Simulation summary

| compound | symmetry | system | method | remark | result | measured |
|---|---|---|---|---|---|---|
| NbPtSe2Te2 | P2/m | - | PET-OMat-S (machine-learned potential) | doubtful: it includes the strain energy of another functional's geometry | ΔEf -0.34 eV/atom | - |
| ordered InP0.8Sb0.2 | #160 | -3% (0001) biaxial strain, out-of-plane dimension fixed | PET-OMat-S (machine-learned potential) | - | energy relative to the unstrained structure 20.80 meV atom⁻¹; mean in-plane stress (negative in compression) -4.195 GPa | - |
| zinc-blende GaN | - | [111] axis strained uniaxially by +0.75% | GFN1-xTB (tight binding) | - | volume per atom 13.0 Å³/atom | unstrained GaN (P63mc): volume 11.52 Å³/atom (diffraction) |
| Bi5SbSe3Te3 | #156 | - | rVV10 | - | unit cell dimension a 4.394 Å; unit-cell edge length c 23.86 Å; theoretical density 7.436 g/cc; mean NN distance 3.069 Å | - |
| B2NP | #156 | - | DFT (PBEsol) | - | ΔEf -0.34 eV/atom | - |
| SnGeSi2N4 | I-4 | at 8 GPa | r2SCAN meta-GGA | - | volume per atom 12.0 Å³/atom | - |
| C54 TiSi2 | #70 | (001)-plane biaxial strain: +3.6% | DFT (PBE) | - | volume per atom 15.1 Å³/atom | unstrained TiSi2 (Fddd): volume 14.14 Å³/atom (diffraction) |
| HfCo2 | Fd-3m | at 6 GPa | DFT (PBE) | - | volume per atom 13.0 Å³/atom | HfCo2 (Fd-3m) at ambient pressure: volume 13.68 Å³/atom (diffraction) |
| GePb3 | #115 | P = 2 GPa | DFT (PBEsol) | - | theoretical band gap 0.00 eV | - |
| Y2Cr5Mn intermetallic | #160 | - | DFT (PBE) | - | volume per atom 15.5 Å³/atom | - |
| aluminum antimonide AlSb | - | (001)-plane biaxial strain: -1.5% | DFT-LDA | - | theoretical density 4.357 g/cc; mean NN distance 2.641 Å; d_min(Al–first shell) 2.641 Å; longest center-to-vertex distance in the Al coordination polyhedron 2.641 Å; lattice strain Δd/d0 of the (001) planes 1.524 % | unstrained AlSb (F-43m): density 4218 kg/m³ (298 K) |
| zirconium nickel telluride Zr6NiTe2 | #189 | (10-10)-plane biaxial strain: -2.4% | rSCAN | - | DOS near EF (about ±0.2 eV) 0.552 states/eV per atom; energy relative to the unstrained structure 17.55 meV atom⁻¹; mean in-plane stress (negative in compression) -5.722 GPa | - |